* BeSO4 (I-4): HSE06@PBE calculated smallest direct gap 9.405 eV
* zinc-blende gallium arsenide, at 8 gigapascals: r²SCAN calculated electronic band gap 1.62 eV; vs measured: GaAs (zincblende, F-43m) at ambient pressure: band gap = 1.43 eV
* alpha-calcium: r²SCAN+D4 average volume per atom 42.9 A^3/atom; vs measured: volume = 43.63 Å³/atom (299 K, diffraction)
* hexagonal close-packed osmium: GGA-PBE density of states within about 0.2 eV of the Fermi energy 0.578 states/eV per atom, Fermi velocity averaged over the Fermi surface 7.963 10⁵ m/s
* AlBPSb (P3m1): rSCAN E_f -0.17 eV/atom
* CuCo2Nb (P4/mmm): GGA-PBEsol mass per unit volume 9.329 g/cc, mean nearest-neighbor separation 2.510 Å, lattice parameter a 3.030 Å, unit cell dimension c 5.318 Å, average Cu-site bond length (8 nearest neighbors) 2.498 Å
* NaAlSi (P4/nmm): PBE+D3(BJ) average volume per atom 20.0 A^3/atom; vs measured: volume = 21.03 Å³/atom (diffraction)
* In2PdNi3 (P-6m2): GGA-PBE density of states within about 0.2 eV of the Fermi energy 0.848 states/eV per atom